Calculated properties

Q: What does PBE give for monoclinic Ga2Al2NP3 (Pm, No. 6) (remark: without LO-TO splitting)?
A: The highest-frequency Γ mode without LO–TO splitting is 557 cm-1.

Task: estimate the revPBE result for zincblende indium monophosphide (F-43m, No. 216) (+3.6% shear strain between [110] and [001]) (remark: without LO-TO splitting).
Answer: highest-frequency Γ mode without LO–TO splitting 282 cm-1
When unstrained InP (zinc blende, F-43m) is measured, the highest zone-centre phonon is 302 cm⁻¹ (confocal micro-Raman).

Q: What does revPBE give for rhombohedral TaNb2C3 (R32, No. 155) (remark: without LO-TO splitting)?
A: The highest-frequency Γ mode without LO–TO splitting is 507 cm-1.

Q: What does r2SCAN give for wurtzite AlP (P63mc) (remark: without LO-TO splitting)?
A: The highest-frequency Γ mode without LO–TO splitting is 439 cm-1.

Q: What does SevenNet-l3i5 (machine-learned potential) give for rhombohedral La2YAlO6 (R-3, No. 148) (remark: without LO-TO splitting)?
A: The highest-frequency Γ mode without LO–TO splitting is 661 cm-1.

Task: estimate the PBEsol result for hexagonal cadmium monosulfide (+2% uniaxial strain along [11-20], other dimensions held) (remark: without LO-TO splitting).
Answer: highest-frequency Γ mode without LO–TO splitting 288 cm-1
In experiments on CdS (F-43m), the highest zone-centre phonon is 246 cm⁻¹ (film, 4.1 nm, 100 K, in situ resonant Raman).

Q: What does MACE-MPA-0 (machine-learned potential) give for orthorhombic RuNbO4 (Cmmm, No. 65) (remark: without LO-TO splitting)?
A: The highest-frequency Γ mode without LO–TO splitting is 608 cm-1.

Task: estimate the vdW-DF-C09 result for tetragonal TlRbH2 (P4/mmm, No. 123) (remark: without LO-TO splitting).
Answer: highest-frequency Γ mode without LO–TO splitting 730 cm-1

Task: estimate the SevenNet-0 (machine-learned potential) result for rhombohedral ordered HgS0.5Se0.5 (R-3m, No. 166) (remark: without LO-TO splitting).
Answer: highest-frequency Γ mode without LO–TO splitting 160 cm-1

Q: What does PBE give for B2 CoGa (remark: without LO-TO splitting)?
A: The highest-frequency Γ mode without LO–TO splitting is 230 cm-1.

Q: What does PBEsol give for ScInO3 (R3c) (at 9 GPa) (remark: without LO-TO splitting)?
A: The highest-frequency Γ mode without LO–TO splitting is 667 cm-1.

Q: What does rigid-ion Morse (force field) give for monoclinic titanium orthosilicate (TiSiO4) (P2, No. 3) (remark: without LO-TO splitting)?
A: The highest-frequency Γ mode without LO–TO splitting is 1028 cm-1.

Q: What does revPBE give for Ba2BiTaO6 (Pmm2) (remark: without LO-TO splitting)?
A: The highest-frequency Γ mode without LO–TO splitting is 745 cm-1.

Task: estimate the SevenNet-l3i5 (machine-learned potential) result for rhombohedral elemental antimony (-1.5% uniaxial strain along [1-100]) (remark: without LO-TO splitting).
Answer: highest-frequency Γ mode without LO–TO splitting 151 cm-1
Experimentally, unstrained Sb (rhombohedral beta-antimony, R-3m) has a highest zone-centre phonon of 150.1 cm⁻¹ (Raman microscopy).

Q: What does PBEsol+U give for cubic CdAg (Pm-3m, No. 221) (remark: without LO-TO splitting)?
A: The highest-frequency Γ mode without LO–TO splitting is 139 cm-1.

Task: estimate the TPSS result for hexagonal close-packed iridium (-3% biaxial strain in the (0001) plane) (remark: without LO-TO splitting).
Answer: highest-frequency Γ mode without LO–TO splitting 193 cm-1